| compound | space group | theory | volume [Å³/atom] | lab value |
|---|---|---|---|---|
| spinel MnCr2S4 | Fd-3m | rev-vdW-DF2 | 17.7 | volume 18.45 Å³/atom (diffraction) |